Computed values

C₆H₁₂N₃OP (space group R3m, rhombohedral), under 2 GPa / PBEsol+D3(BJ) / harmonic average of the effective mass of holes over crystal directions: 1.799 m_e
Sc₂AgAsSe₂ (space group I-4m2, tetragonal) / DFT (PBEsol) / harmonic average of the effective mass of holes over crystal directions: 0.857 m_e / Hill shear modulus: 6.48 GPa / isotropic Young's modulus in the Voigt–Reuss–Hill (VRH) scheme: 18.72 GPa / C11: 73.65 GPa / C12: 52.50 GPa
ilmenite nickel titanate (space group R-3, rhombohedral), under 8 GPa / HLE17 / harmonic average of the effective mass of holes over crystal directions: 1.588 m_e / largest local magnetic moment (spin contribution): 1.571 μB; vs experimental value: NiTiO3 (R-3) at ambient pressure: ordered moment = 2.25 μB (powder, for Ni, neutron diffraction)
SbGaS₂Se (space group Cmc2₁, orthorhombic) / r2SCAN meta-GGA / harmonic average of the effective mass of holes over crystal directions: 0.772 m_e
HfPb₂Se₄ (space group I4/mmm, tetragonal) / r2SCAN meta-GGA (remark: doubtful) / harmonic average of the effective mass of holes over crystal directions: 0.182 m_e
SiO2 (space group P6222) / GLLB-SC (remark: doubtful) / harmonic average of the effective mass of holes over crystal directions: 5.323 m_e
Li2AgF3 (space group P-3m1), at 1.5 GPa / AM05 (remark: doubtful) / harmonic average of the effective mass of holes over crystal directions: 2.843 m_e
delta-vanadyl phosphate, uniaxial strain ε = -1% along [001] / WC (remark: doubtful) / harmonic average of the effective mass of holes over crystal directions: 5.518 m_e
Ta₂Li₂Se₃S (space group P3m1, trigonal) / optB88-vdW / harmonic average of the effective mass of holes over crystal directions: 0.684 m_e
magnesium gallium selenide (MgGa₂Se₄) (space group P-42m, tetragonal), fixed MgIn₂Se₄ cell / r2SCAN meta-GGA (remark: doubtful) / harmonic average of the effective mass of holes over crystal directions: 0.602 m_e
In₂Mg₂Se₃Te₂ (space group P-3m1, trigonal) / vdW-DF-C09 / harmonic average of the effective mass of holes over crystal directions: 0.309 m_e
Mg₃BeS₄ (space group P-43m, cubic) / AK13 (remark: doubtful) / harmonic average of the effective mass of holes over crystal directions: 1.088 m_e
C₂₃H₆F₁₀O₂S₂ (space group P-1, triclinic), under 1 GPa / HSE06+D3(BJ) (remark: doubtful) / harmonic average of the effective mass of holes over crystal directions: 2.227 m_e
AlZn₂NaSe₄ (space group Aem2, orthorhombic) / N12 (remark: doubtful) / harmonic average of the effective mass of holes over crystal directions: 0.803 m_e
carbon disulfide (CS₂) (space group P4₂/mnm, tetragonal), under 4 GPa / r2SCAN+rVV10 (remark: doubtful) / harmonic average of the effective mass of holes over crystal directions: 0.638 m_e
C₈H₆O₄S₂W (space group P-1, triclinic), under 1 GPa / r2SCAN+D3(BJ) (remark: doubtful: the cell isn't fully relaxed) / harmonic average of the effective mass of holes over crystal directions: 3.408 m_e
GeHfO₄ (space group Amm2, orthorhombic) / DFT (PBEsol) (remark: doubtful) / harmonic average of the effective mass of holes over crystal directions: 3.266 m_e
C₃₄H₁₆ (space group P2₁/c, monoclinic), -2.25% (001) biaxial strain, out-of-plane dimension fixed / vdW-DF-cx / harmonic average of the effective mass of holes over crystal directions: 2.827 m_e
HgCdTl₄Si₂Te₈ (space group P-42m, tetragonal) / r2SCAN meta-GGA / harmonic average of the effective mass of holes over crystal directions: 0.605 m_e / optical transition energy (median): 3.688 eV
AlOsKH₆ (space group P312, trigonal) / MS2 (remark: doubtful) / harmonic average of the effective mass of holes over crystal directions: 6.973 m_e
SbCl5 (space group P21/c) / r2SCAN+D3(BJ) / harmonic average of the effective mass of holes over crystal directions: 2.307 m_e
GeSiO4 (space group Fdd2), +3% uniaxial strain along [001] / vdW-DF-cx / harmonic average of the effective mass of holes over crystal directions: 2.181 m_e / E(ε) − E(0): 2.269 meV per atom / σ (uniaxial, tension positive): 1.718 GPa
ZnBa₂O₃ (space group Immm, orthorhombic), uniaxial strain ε = +2% along [100] / MGGAC (remark: doubtful) / harmonic average of the effective mass of holes over crystal directions: 1.669 m_e
krypton (Kr) (space group Fm-3m, cubic) / GLLB-SC (remark: doubtful) / harmonic average of the effective mass of holes over crystal directions: 3.229 m_e